Simulation summary

ordered Sn₂Ge₀.₅Si₀.₅C (Pm), uniaxially strained by +3% along [100] / r²SCAN / DOS near EF (about ±0.2 eV): 0.204 states/eV per atom / energy difference ΔE with respect to the unstrained lattice: 8.098 meV per atom / uniaxial stress (tension positive): 3.818 GPa
Mn₄GaGe₃ (R3) / r²SCAN / DOS near EF (about ±0.2 eV): 0.394 states/eV per atom / spin polarization around the Fermi energy: -52.77 % / largest on-site spin moment: 2.614 μ_B
MnPd₃ (P6₃/mmc) / DFT-LDA / DOS near EF (about ±0.2 eV): 1.171 states/eV per atom / largest on-site spin moment: 3.791 μ_B [expt.: MnPd3 (I4/mmm): ordered moment 4 μB (powder, for Mn, neutron diffraction)]
V₂InN (P6₃/mmc) / r²SCAN / DOS near EF (about ±0.2 eV): 0.720 states/eV per atom
Mo2Ru5 (R-3m) / GAM / DOS near EF (about ±0.2 eV): 1.203 states/eV per atom
bcc germanium / GGA-PBEsol / DOS near EF (about ±0.2 eV): 0.498 states/eV per atom / average electron speed at the Fermi level: 15.65 10⁵ m/s
A15 Mo3Pt (Pm-3n) / AM05 / DOS near EF (about ±0.2 eV): 1.017 states/eV per atom
palladium metaarsenate (P3̄1m), biaxially strained by +0.5% in the (101̄0) plane / AM05 / DOS near EF (about ±0.2 eV): 0.446 states/eV per atom
CoAgInBi (Pmn2₁), uniaxially strained by -0.75% along [100] / r²SCAN / DOS near EF (about ±0.2 eV): 0.548 states/eV per atom / energy difference ΔE with respect to the unstrained lattice: 0.211 meV per atom / uniaxial stress (tension positive): -0.387 GPa
InAlB2P4 (P3m1), -1.5% biaxial strain in the (0001) plane / SCAN+rVV10 / DOS near EF (about ±0.2 eV): 0.117 states/eV per atom / energy difference ΔE with respect to the unstrained lattice: 5.675 meV per atom / ⟨σ∥⟩ (tension positive): -3.430 GPa
MgLaNi₂Al₂ (P3̄m1) / MVS / DOS near EF (about ±0.2 eV): 0.631 states/eV per atom
NiPd₅Cd₂ (I4/mmm) / DFT-LDA / DOS near EF (about ±0.2 eV): 1.094 states/eV per atom / spin polarization around the Fermi energy: -23.35 % / largest on-site spin moment: 0.516 μ_B
ordered Ta₀.₅Nb₁.₅NiSi₂ (Cm) / HSE / DOS near EF (about ±0.2 eV): 0.173 states/eV per atom
V₆CrGe (Pm3̄), at 3 GPa / r²SCAN / DOS near EF (about ±0.2 eV): 0.766 states/eV per atom
AgSnSb (P3m1), biaxially strained by +0.5% in the (0001) plane / GGA-PBEsol / DOS near EF (about ±0.2 eV): 0.461 states/eV per atom / average electron speed at the Fermi level: 9.604 10⁵ m/s / energy difference ΔE with respect to the unstrained lattice: 0.127 meV per atom / ⟨σ∥⟩ (tension positive): 0.041 GPa
Hf₅Al₂N₃ (R3̄m), +1% strain along [112̄0], no Poisson relaxation / GGA-PBEsol / DOS near EF (about ±0.2 eV): 0.346 states/eV per atom / energy difference ΔE with respect to the unstrained lattice: 1.557 meV per atom / uniaxial stress (tension positive): 3.404 GPa